Computed values

PdCa₉ [#162], pH: 7; a Pourbaix diagram (r2SCAN, with tabulated energies of ions and oxides); Pourbaix decomposition energy at pH 7 and 0 V 4.57 eV per atom; mole fraction of constituent elements other than O and H leached or evolved as gas at 0 V, pH 7 90 %; PBR based on oxygen-containing solid products (pH 7, 0 V) 0.0
FeDySi₃ [#107]; r2SCAN; crystal density 6.46 g/cm^3; signed distance to the hull of all other phases (positive above) 47 meV atom⁻¹; density of states at the Fermi energy 0.37 per eV per atom